Task: estimate the RPBE result for the (110) surface of Ni2MnIn (Fm-3m) (4.2 Å film).
Answer: vacuum work function 4.1 eV

Task: estimate the MACE-MPA-0 (machine-learned potential) result for Sc2AlN3 (C2/m).
Answer: volume 11 Å^3/atom

Q: What does rev-vdW-DF2 give for a (001)-oriented surface of FeB-type TiSi (9.9 Å thick film)?
A: The vacuum work function is 4.3 eV.

Task: estimate the DFT-PBEsol result for N substituting for C in 3C-SiC (F-43m) (3.7% N) (remark: doubtful).
Answer: cell spin magnetic moment 0.184 Bohr magnetons and highest spin moment of any atom 0.002 Bohr magnetons

Q: What does SevenNet-0 (machine-learned potential) give for a neutral O vacancy (site 1 of 4) in BaSrTi2O6 (P4mm) (30-atom cell, from the pure elements)?
A: The formation energy E_f is 5.0 eV.

In experiments on CuAsS (Pnma), a = 11.356, b = 3.754, c = 5.453 Å (diffraction, on the paper's own axes). In experiments on CuAsS (lautite, Pna21), the density is 4.818 g/cm³ (calculated from X-ray cell).
Q: What does DFT-PBEsol give for lautite (CuAsS)?
A: The lattice parameter along the a axis is 11.25 Å, the b-axis lattice constant is 3.755 Å, the cell length c is 5.356 Å, the ρ_calc is 5.005 g/cm³, the mean nearest-neighbour (NN) spacing is 2.261 Å and the minimum nearest-neighbour distance is 2.252 Å.

In the lab, bulk GeS (Pnma) shows a smallest direct gap of 1.6 eV (single crystal, room-temperature absorption).
Task: estimate the optB88-vdW result for a sheet of orthorhombic GeS (Pnma) (1 layer).
Answer: computed minimum direct band gap 1.945 eV

Q: What does MACE-MPA-0 (machine-learned potential) give for monoclinic As4 Ga4 In1 P1 (Cm)?
A: The incompressibility is 63 GPa.

Task: estimate the revTPSS result for the (11-20) surface of Cd2PI (P3m1) (4.3 Å film).
Answer: electron affinity 3.2 eV

Task: estimate the r²SCAN+D3(BJ) result for CdTeMoO6 (P-421m).
Answer: enthalpy of formation -1.7 eV atom⁻¹

Task: estimate the PET-OMat-S+D3(BJ) (machine-learned potential) result for CdZn2Te3 (P3m1).
Answer: volume 30 Å^3/atom

Task: estimate the SCAN result for a (11-20)-oriented surface of rhombohedral Cd3 S3 Se2 Zn2 (R3m) (4.1 Å thick film).
Answer: VBM depth below vacuum 6.1 eV

Task: estimate the DFT-PBE result for a (001) thin film of Cu4 Ni1 (parent-cubic {311} orientation, with a thickness of about 11 Å).
Answer: lattice parameter along the a axis 2.551 Å, b-axis lattice constant 8.449 Å, mean nearest-neighbour (NN) spacing 2.493 Å and height difference Δz between the highest and lowest atoms 9.551 Å

Task: estimate the DFT (r2SCAN) result for a neutral oxygen interstitial (O_i) in rhombohedral C4 Mo1 Zr3 (R-3m) (simulation box of 32 atoms).
Answer: density of electronic states g(E) within roughly 0.4 eV on either side of the Fermi level 0.224 states/eV per atom

Task: estimate the DFT (r2SCAN) result for cubic K1 Na1 Nb1 O6 Ta1 (F-43m).
Answer: volume 13 Å^3/atom

Q: What does revPBE give for the (100) surface of HfTiN (Cmmm) (13.9 Å film) (remark: doubtful: it includes the strain energy of another functional's geometry)?
A: The E_surf is 2.1 J/m^2.

In experiments on RhSi (P213), a = 4.675 Å and the density is 8.513 g/cm³ (cubic).
Q: What does DFT-PBE give for cubic RhSi (P2_13)?
A: The lattice parameter along the a axis is 4.718 Å, the ρ_calc is 8.287 g/cm³, the mean nearest-neighbour (NN) spacing is 2.498 Å and the minimum nearest-neighbour distance is 2.498 Å.

Q: What does PET-OMat-S+D3(BJ) (machine-learned potential) give for an arsenic substitutional on phosphorus (As_P) (site 4 of 5) in monoclinic Al1 Ga4 P5 (Cm) (1 of 15 replaced)?
A: The substitution energy E_sub is 0.4 eV.

Task: estimate the DFT (LDA) result for a neutral vacant mercury site (Va_Hg) in tetragonal Cd2 Hg1 Te3 (I-4m2) (simulation box of 30 atoms).
Answer: computed maximum bandgap in the neighbourhood of the Fermi energy 0.489 eV and computed HOMO-LUMO gap 0.000 eV

Q: What does DFT-PBE give for the (010) surface of CrAs (Pnma) (7.2 Å film)?
A: The density of electronic states g(E) within roughly 0.4 eV on either side of the Fermi level is 0.669 states/eV per atom, the spin polarization near the Fermi level is 42.15 % and the highest spin moment of any atom is 2.736 Bohr magnetons.

Task: estimate the DFT (LDA) result for In substituting for Ga in a sheet of GaS (1 in 18).
Answer: electron affinity 4.3 eV

Task: estimate the DFT-PBEsol result for monoclinic Ag1 Al1 (P2/m) (remark: doubtful).
Answer: density of electronic states g(E) within roughly 0.4 eV on either side of the Fermi level 0.287 states/eV per atom

Task: estimate the DFT-PBE result for NaLiTa2O6 (R3).
Answer: electron band mass 0.90 m_e

Q: What does hybrid DFT (HSE06) give for a selenium substitutional on nitrogen (Se_N) in a sheet of B1 N1 (1 of 16 replaced) (remark: doubtful)?
A: The VBM depth below vacuum is 3.4 eV.

Task: estimate the DFT-PBE result for a neutral Si vacancy (next to 6 As, 3 Co and 1 Ni) in CoNiSi2As2 (R3m) (24-atom cell).
Answer: density of electronic states g(E) within roughly 0.4 eV on either side of the Fermi level 0.480 states/eV per atom

Q: What does DFT-PBEsol give for a (11-20)-oriented surface of rhombohedral Al3 As1 Ga1 P3 (R3m) (3.9 Å thick film) (remark: doubtful: it includes the strain energy of another functional's geometry)?
A: The E_surf is 0.7 J/m^2.

Q: What does PBE+D3(BJ) give for an antimony substitutional on tellurium (Sb_Te) (next to 3 W) in monoclinic Nb1 Se3 Te1 W1 (Pm) (1 of 4 replaced) (remark: doubtful)?
A: The density of electronic states g(E) within roughly 0.4 eV on either side of the Fermi level is 0.546 states/eV per atom.

Q: What does DFT-PBEsol give for monoclinic Mg4 Se3 Te1 (Cm)?
A: The lattice parameter along the a axis is 14.21 Å, the b-axis lattice constant is 4.289 Å and the cell length c is 7.417 Å.

Q: What does DFT-PBE give for a (001)-oriented surface of orthorhombic C3 Hf1 Ta2 (Immm) (14.4 Å thick film)?
A: The vacuum work function is 4.2 eV.

Task: estimate the RPBE result for monoclinic La1 Nb1 O8 Ta1 Y1 (C2) (remark: doubtful: it includes the strain energy of another functional's geometry).
Answer: enthalpy of formation -3.0 eV atom⁻¹

Q: What does DFT-PBEsol give for a (100)-oriented surface of MnP-type PdSi (Pnma) (5.6 Å thick film)?
A: The density of electronic states g(E) within roughly 0.2 eV on either side of the Fermi level is 0.440 states/eV per atom.

Q: What does DFT-PBEsol give for the (100) surface of In5P2As2Sb (I-4m2) (8.6 Å film)?
A: The electron affinity is 4.1 eV.